According to DFT-LDA, LiInO₂ (R3̄m, No. 166) (remark: doubtful) has a hole eff. mass (directional harmonic avg.) of 1.064 m_0.
At the SevenNet-l3i5 (machine-learned potential) level, ordered Cd₀.₅Zn₀.₅S₀.₅Se₀.₅ (Cm, No. 8) shows an atomic volume of 25 Å³/atom.
At the PBE0@PBE level, 4H-SiC (P6₃mc, No. 186) (under 8 GPa pressure) shows a computed E_g^dir of 5.077 eV. Experimentally, SiC (3C, F-43m) at ambient pressure has a smallest direct gap of 6.0 eV (298 K).
At the PET-OMat-S (machine-learned potential) level, Fe3Pt2Ni5 (C2/m) shows a Voigt–Reuss–Hill shear modulus of 110.7 GPa, a Young's modulus (Voigt–Reuss–Hill average) of 290.6 GPa, a Poisson's ratio (Voigt–Reuss–Hill average) of 0.313, a longitudinal sound velocity v_l (polycrystalline) of 5.794 km/s, an isotropic aggregate V_S of 3.022 km/s and a θ_D^el of 443.9 K.
At the revPBE level, In₂O (Pn3̄m, No. 224) shows an atomic volume of 23 Å³/atom.
According to GGA-PBEsol, Sr2ZrFeO6 (Fm-3m) (+1.6% uniaxial strain along [110], other dimensions held) has a near-Fermi-level density of states (DOS, window half-width ≈ 0.2 eV) of 0.367 states/eV per atom, a spin polarization P close to the Fermi level of -99.94 % and a maximum local spin moment of 1.691 μB.
At the r²SCAN level, CuInSn (P3m1, No. 156) shows a near-Fermi-level density of states (DOS, window half-width ≈ 0.2 eV) of 0.313 states/eV per atom and a ⟨v_F⟩ of 11.40 10⁵ m/s.
According to MACE-MPA-0 (machine-learned potential), PdAuIn₄Sb₄ (C222, No. 21) has a lowest zone-centre optic mode frequency (negative when imaginary) of 24.65 1/cm.
At the rVV10 level, SbB3N4 (Amm2) shows a theoretical density of 3.211 g/cc, a mean distance to the closest neighbouring atom of 1.516 Å, a lattice parameter along the a axis of 2.665 Å, a cell length b of 13.38 Å, a c-axis length of 12.19 Å and an avg. NN distance at the Sb site (3 neighbors) of 2.183 Å.
According to optB88-vdW, WSeTe (P6₃mc, No. 186) has a formation energy from the elements of -0.3 eV per atom.
According to GGA-PBE, LaScO₃ (P3m1, No. 156) has a hole eff. mass (directional harmonic avg.) of 1.895 m_0.
At the GGA-PBEsol level, Pb₃STe₂ (I4/mmm, No. 139) (+2.4% strain applied along the [001] axis) shows a mean transverse normal strain of -0.173 %.
At the GGA-PBE level, SrMg₂Bi₂ (P3̄m1, No. 164) (remark: doubtful: it includes the strain energy of another functional's geometry) shows a formation energy from the elements of -0.6 eV per atom.
At the r²SCAN level, BN (Fm-3m) shows a computed band gap E_g of 1.3 eV. Measurements on BN (hexagonal layered, P63/mmc) find a band gap of 6.08 eV (two-photon excitation spectroscopy).
According to GGA-PBEsol, HfVRe (Imma, No. 74) (under +4.5% shear between [001] and [100]) has a mean distance to the closest neighbouring atom of 2.689 Å, a d_min(V–first shell) of 2.539 Å and a maximum distance from V to its first-shell neighbors of 2.621 Å.
According to GGA-PBE, ordered Cd₀.₂Hg₀.₈Te (I4̄m2, No. 119) (ε_biax = -0.75% in the (100) plane) has a strain energy E_s of 0.799 meV atom⁻¹ and a direction-averaged in-plane stress σ_ip (positive for tension) of -0.444 GPa.
At the PET-MAD-S 1.6 (machine-learned potential) level, NiZnGa₂ (P3̄m1, No. 164) (under 2 GPa pressure) shows a lowest zone-centre optic mode frequency (negative when imaginary) of 109.9 1/cm.
According to DFT-LDA, Pb8S2Se3Te3 (Pmm2) (-1% uniaxial strain along [001]) has a computed E_g^dir of 0.356 eV.
According to PET-OMat-S (machine-learned potential), ordered Hg₀.₅Zn₀.₅S₀.₅Se₀.₅ (P4/mmm, No. 123) (remark: without LO-TO splitting) has an ω_max(Γ) of 181 1/cm.
At the GGA-PBEsol level, BaCd₂P₂ (P3̄m1, No. 164) shows a lowest zone-centre optic mode frequency (negative when imaginary) of 67.91 1/cm.
According to DFT-LDA, HfTi7N8 (P2/m) has a computed band gap E_g of 0.0 eV.
According to PBE0@PBE, BPO₄ (P1, No. 1) has a computed E_g^dir of 8.560 eV.
According to GGA-PBEsol, BaPbP (P6̄m2, No. 187) has a compression modulus of 40 GPa.
At the WC level, ordered Sc₀.₅Al₀.₅N (R3̄m, No. 166) shows a computed band gap E_g of 0.7 eV.